At the DFT-PBE level, the (110) surface plane of Ge1 Si1 [Imm2, No. 44] (3.4 Å slab, dangling bonds saturated with H) shows an ionisation energy of 4.98 eV.
According to DFT-PBEsol, the (110) surface of ThSi2-type BaGe2 [I41/amd] (5.0 Å film) has a surface formation energy of 0.54 J m-2.
At the SCAN level, Sb_Cd in hexagonal CsCdBr3 (1/6 substitution) shows a net μ_spin per cell of 1 Bohr magnetons and a maximum local spin moment of 0.334 Bohr magnetons.
According to DFT-PBEsol, the (100) surface plane of Nb1 O4 Ti1 [I-4m2, No. 119] (7.8 Å thick film) has an E_vac − EF of 3.86 eV.
According to DFT-PBE, Bi_Ge in Ga2 Ge1 Mg1 N4 [Pmm2, No. 25] (biaxially strained by +2% in the ordered crystal's own (001) plane, 1 out of 4) has a net μ_spin per cell of 0.926 Bohr magnetons and a maximum local spin moment of 0.204 Bohr magnetons.
At the DFT-PBE level, the (111) surface plane of Mo3 Ni1 [Pm-3m, No. 221] (8.8 Å thick film) shows an E_vac − EF of 4.77 eV.
According to SevenNet-0+D3(BJ) (machine-learned potential), the (11-20) surface of ScCuS2 [P3m1] (9.4 Å film) has a surface formation energy of 1.03 J m-2.
At the DFT-PBE level, the (10-10) surface of WN [P63mc] (10.0 Å film) shows a density of states within about 0.4 eV of the Fermi energy of 0.601 states/eV per atom.
According to DFT-PBEsol, Al5 As3 Sb2 [Cm, No. 8] has a conduction-band effective mass of 0.33 m0.
According to PET-OMat-S (machine-learned potential), ThCr2Si2-type LaNi2As2 has a volume of 17.4 Å3/atom.
According to DFT-PBE, Co1 Ge1 Ti1 [P-62m, No. 189] has a volume of 13.8 Å3/atom.
Experimentally, undoped WMoS4 (alloy, P63/mmc) has a band gap of 1.4 eV (photoluminescence at ambient conditions). According to HSE06@PBE, a neutral W-on-Mo antisite in WMoS4 [P-6m2] (24-atom cell) has a calculated widest DOS gap near the Fermi level EF of 1.328 eV and a calculated E_gap (HOMO-LUMO) of 1.328 eV.
According to DFT-PBEsol, the (010) surface of Cd2SSe [Pmc21] (21.9 Å film) has a calculated Eg of 0.92 eV.
At the PET-OMat-S (machine-learned potential) level, V_Cl^{×} (site 2 of 3) in Br1 Cl5 Cs6 [Cmmm, No. 65] (24-atom supercell, referenced to the pure elements) shows a formation energy E_f of 4.53 eV.
According to PET-MAD-S 1.6 (machine-learned potential), the (010) surface plane of N2 O2 W1 Zr1 [Pc, No. 7] (15.3 Å thick film) has a surface formation energy of 0.60 J m-2.
According to PW91, Ba2 O6 Ti1 Zr1 [P4mm, No. 99] has a formation energy from the elements of -3.36 eV atom⁻¹.
According to r2SCAN+rVV10, Fe_Si in Al2 Ge1 O7 Si1 [Cm, No. 8] (1/4 substitution) has a calculated widest DOS gap near the Fermi level EF of 0.934 eV and a calculated E_gap (HOMO-LUMO) of 0.745 eV.
According to HSEsol, a (11-20) film of InGaNAs (about 7 Å thick (on the ordered crystal's own axes), with P for the outermost As) has an electron affinity of 4.59 eV.
According to PET-OMAD-S (machine-learned potential), Mo_Nb in bcc Nb (1/32 substitution) has a substitution energy E_sub of -0.25 eV.
According to rev-vdW-DF2, GaSBr [Pmmn] has a calculated Eg of 1.35 eV.
At the HSE06@PBE level, Ge1 Mg2 N4 Si1 [Pc, No. 7] shows a calculated Eg of 4.77 eV.
According to DFT (LDA), V_As^{×} in Al1 As1 In1 Sb1 [P3m1, No. 156] (36-atom simulation cell) has an avg. 1NN radial relaxation around the defect (+ outward, − inward) of -0.528 Å and a maximum host-atom displacement Δr_max of 2.325 Å.
At the TPSS level, Zr6CN5 [P-3m1] shows a density of states within about 0.4 eV of the Fermi energy of 0.302 states/eV per atom.
At the PBE+D3(BJ) level, a sheet of PtS2 [P-3m1] (2 layers) shows a mean distance to the closest neighbouring atom of 2.391 Å, a vertical distance between the top and bottom atoms of 7.250 Å and an average spacing between adjacent layers of 4.781 Å.
At the HSE06@PBE level, a nanosheet of Ga4 S2 Se1 Te1 shows a calculated Eg of 2.16 eV.
At the r2SCAN+D4 level, a sheet of In3GaSe3S [Cm] (1 layer) (remark: doubtful) shows a directionally averaged hole effective mass (harmonic mean) of 6.261 m0.
At the PBE+D3(BJ) level, a neutral Te interstitial in PtNiTe2 [R3m] (28-atom cell) shows a maximum host-atom displacement Δr_max of 2.264 Å.
At the MACE-MPA-0 (machine-learned potential) level, Cs1 Na5 O12 Rb6 [Pmm2, No. 25] shows a volume of 19.9 Å3/atom.
According to DFT (LDA), Mo2 Nb2 S3 Se2 Te3 [Pm, No. 6] has a density of states within about 0.4 eV of the Fermi energy of 0.437 states/eV per atom.
According to PBE+D3(BJ), a sheet of NbWMoS6 [Cm] (2 layers) has a mean distance to the closest neighbouring atom of 2.412 Å, a vertical distance between the top and bottom atoms of 9.068 Å and an average spacing between adjacent layers of 5.901 Å.
At the PBEsol+D3 level, the (10-10) surface plane of wurtzite AlP (16.7 Å thick film) shows an electron affinity of 4.00 eV.
At the revPBE+D3(BJ) level, V_F^{×} in rutile MgF2 (24-atom simulation cell, F-rich chemical potentials) (remark: doubtful: it includes the strain energy of another functional's geometry) shows a formation energy E_f of 7.19 eV.